Computed values

Formula  Space group  Case  experiment  Theory  Remark  Volume [Å³/atom]
WVGeSi3  P4mm  -  -  DFT (PBEsol)  -  13.4
niobium pentachloride  P2_1/c  -  volume 26.72 Å³/atom (diffraction)  PBE+D3(BJ)  -  29.6
Cd3Zn3S5Se  P3m1  -  -  DFT (PBEsol)  -  22.5
InPS4  I-4  -  volume 23.87 Å³/atom (diffraction)  DFT (PBE)  -  26.1
CrNbN2  R-3m  at 15 GPa  -  r2SCAN meta-GGA  doubtful: it relaxed to a cell whose proportions differ from the given one's by over 8%  9.4
Mg3SeTe2  P-3m1  -  -  MACE-MPA-0 (machine-learned potential)  -  24.6
Ni2SeO  P4/mmm  at 7.5 GPa  -  LAK  doubtful  13.1
VNbO4  P-42_1m  -  -  DFT (PBE)  -  11.1
FePt2Pd  Pmmm  -  -  PET-OMat-S (machine-learned potential)  -  14.2
ordered Ge0.25Si0.75O2  P-4m2  at 6 GPa  -  DFT (PBE)  -  17.5
ordered GaTe0.5Se0.5  P-3m1  -  -  MACE-MPA-0+D3(BJ) (machine-learned potential)  -  27.0
β-lithium aluminide  Fd-3m  (111) biaxial strain, ε = +2%  -  DFT (PBE)  -  16.7
anatase hafnium oxide  I4_1/amd  -  HfO2 (P21/c): volume 11.53 Å³/atom (diffraction)  DFT (PBEsol)  -  13.8
Be2ZnCd3Se6  P1  -  -  DFT (PBEsol)  -  22.9
TiTaSiGe  Pmmm  -  -  DFT (PBE)  -  16.0
Ba2ZrSnO6  P4/mmm  -  -  SevenNet-l3i5 (machine-learned potential)  -  15.0
ordered GaAs0.625Sb0.375  Cm  [001] axis strained uniaxially by +0.5%  -  PET-OMAD-S (machine-learned potential)  -  24.9
CsY2CuS4  Cmcm  -  -  DFT (PBEsol)  -  23.3
bridgmanite (MgSiO3)  Pnma  +1.5% uniaxial strain along [100]  unstrained MgSiO3 (Pnma): volume 8.13 Å³/atom (diffraction)  DFT-LDA  -  8.1
WMoS2Se2  R3m  at 1 GPa  -  PBE+D3(BJ)  -  18.2
ScInO3  R32  (0001) biaxial strain, ε = -1.5%  -  DFT (PBEsol)  -  12.0
Ga2Al2P3As  Amm2  -  -  DFT (PBE)  -  21.5
4H-germanium carbide  -  initially P63mc  -  PET-MAD-S 1.6 (machine-learned potential)  -  11.9
Mo3ReS5Se3  Pm  [010] axis strained uniaxially by -1%  -  PBE+D3(BJ)  -  18.0
Pb3Fe2Ge4O14  P321  -  -  PBE+U  -  13.9
SnSiC2  R3m  +1.6% biaxial strain in the (0001) plane  -  PET-OMAD-S (machine-learned potential)  -  13.4
Hf5Al2C3  R-3m  (0001) biaxial strain, ε = +0.5%  -  DFT (PBE)  -  16.1
TaNb2AsO10  Pm  at 4 GPa  -  r2SCAN meta-GGA  -  13.0
PtPdSi2  Pmn2_1  -  -  DFT-LDA  -  14.5
Sb4Se3Te3  Pmn21  +0.5% biaxial strain in the (010) plane  -  PET-MAD-S 1.6+D3(BJ) (machine-learned potential)  -  30.7
TaZrN2  P3m1  at 4.5 GPa  -  optB88-vdW  -  13.9
B1 scandium nitride  -  [001] axis strained uniaxially by +3%  unstrained ScN (Fm-3m): volume 10.94 Å³/atom (diffraction)  MACE-MPA-0+D3(BJ) (machine-learned potential)  -  11.4